First-principles data

Ni3AgMg4 [Cmmm] by PBEsol => volumetric mass density 5.402 g/cm^3, avg. NN distance rNN 2.654 Å, unit-cell parameter a 6.590 Å, b-axis length 12.12 Å, c-axis lattice parameter 2.935 Å, average Mg-site bond length (12 nearest neighbors) 2.770 Å
MgZnO2 [P3m1, no. 156] by PET-OMAD-S+D3(BJ) (machine-learned potential) => relative energy E_rel (reference: P4/mmm structure) 55.58 meV atom⁻¹
AgInCuSn [Pm, no. 6], under 2 GPa pressure by PBEsol => DOS near EF (about ±0.2 eV) 0.353 states/eV per atom
Ga2Se2Te, 2D form, constrained to the Sb2Se2Te lattice by PBEsol (remark: doubtful) => work function φ 5.5 eV
Zn4SSe2Te [C2/m] by PBEsol => DOS near EF (about ±0.2 eV) 0.170 states/eV per atom
RbCuMnS2 [I-4m2] by PBEsol => directionally averaged hole effective mass (harmonic mean) 1.118 m_0, maximum atom-resolved spin moment 3.607 μB
Re2S3Te [P3m1, no. 156] by PBE+D3(BJ) => magnetic moment 0.1 Bohr magnetons per atom
zinc-blende manganese mononitride, -1% equibiaxial strain in (110) by PBEsol => volumetric mass density 6.179 g/cm^3, avg. NN distance rNN 1.816 Å, minimum first-shell coordination distance d_min of N 1.816 Å, longest center-to-vertex distance in the N coordination polyhedron 1.823 Å, εzz (z normal to the (110) plane) 1.609 %
Cu2GaAlO4 [P-3m1], +2.4% biaxial strain in the (10-10) plane by rSCAN => computed E_gap 1.4 eV [experimental value: unstrained CuAl0.5Ga0.5O2 (alloy, R-3m): band gap 2.84 eV (optical absorption)]
Al3PAs2 [I-4m2, no. 119] by PBE (remark: doubtful) => me* 0.33 m_0
PbZnTe2, 2D form, strained -0.5% along both in-plane axes by revPBE+D3(BJ) => computed E_gap 1.5 eV
Mo4Se3Te5 [Pm, no. 6], +2% equibiaxial strain in (001) by PBE+D3(BJ) => DOS near EF (about ±0.4 eV) 0.369 states/eV per atom, E_strained − E_unstrained 8.689 meV atom⁻¹, mean in-plane stress (negative in compression) 3.009 GPa
Ca2ZrTiO6 [P4/mmm, no. 123] by PBEsol => computed min. direct gap 2.507 eV
BaSrZr2O6 [P4/mmm, no. 123], -1% equibiaxial strain in (001) by r2SCAN => computed min. direct gap 4.064 eV
CaSeO4 [F-43m] by HSE06@PBE => computed E_gap 4.4 eV
NaBr2F [P4/mmm, no. 123] by WC => lowest zone-centre optic mode frequency (negative when imaginary) 60.66 1/cm
In3GaTe2Se2 [F222], +1% biaxial strain in the (100) plane by PET-OMat-S (machine-learned potential) => atomic volume 31 Å3/atom
MgCd2HgTe4 [Pm, no. 6], strained +3.38% in shear between [010] and [100] by HSE06@PBE => computed E_gap 1.3 eV
ZrNbSi2 [Pmc2_1, no. 26] by PBEsol (remark: doubtful: it includes the strain energy of another functional's geometry) => enthalpy of formation -0.8 eV per atom
Cs3BrI2 [C2/m] by PBE0@PBE => computed min. direct gap 5.789 eV
BiScS3, 2D form by PBEsol => E_vac − E_CBM 4.6 eV
KTaO3 [Pm-3m] by HSE06@PBE => computed E_gap 3.9 eV [experimental value: band gap 3.5 eV (perovskite)]
stannite copper cadmium germanium selenide [I-42m, no. 121], +1.5% equibiaxial strain in (110) by PET-OMAD-S (machine-learned potential) => E_strained − E_unstrained 3.281 meV atom⁻¹, mean in-plane stress (negative in compression) 1.539 GPa
SnZnSSe, 2D form by HSE06 (remark: doubtful) => E_vac − E_CBM 4.5 eV
Zr2HfSnTe8 [P2/m] by PBEsol => DOS near EF (about ±0.4 eV) 0.421 states/eV per atom
Ti3Ir [Pm-3n, no. 223], constrained to the Ti3Hg lattice by LAK => DOS near EF (about ±0.2 eV) 1.306 states/eV per atom
TaNb3Co8 [R3m, no. 160] by PET-OMat-S (machine-learned potential) => lowest zone-centre optic mode frequency (negative when imaginary) 20.89 1/cm
21R-carborundum by revTPSS (remark: doubtful: it includes the strain energy of another functional's geometry) => enthalpy of formation 0.4 eV per atom [experimental value: SiC (β, F-43m): formation enthalpy -66.88 kJ/mol (298 K)]
WMoO4 [P-6m2, no. 187] by PBE+D3(BJ) (remark: without LO-TO splitting) => highest-frequency Γ mode without LO–TO splitting 719 1/cm
Na2MgHg [P6_3/mmc, no. 194] by LDA => lowest zone-centre optic mode frequency (negative when imaginary) 32.63 1/cm
NbWS4 [P-6m2, no. 187] by rev-vdW-DF2 => unit-cell parameter a 3.244 Å, c-axis lattice parameter 12.22 Å, volumetric mass density 6.035 g/cm^3, avg. NN distance rNN 2.445 Å
CdSnCl4, 2D form by HSE03 => computed E_gap 3.7 eV